DFT results

When Al2Se3 (Cc) is measured, the volume is 24.63 Å³/atom (diffraction). r2SCAN gives Al2Se3 in Imm2 an average volume per atom of 25.3 Å³/atom.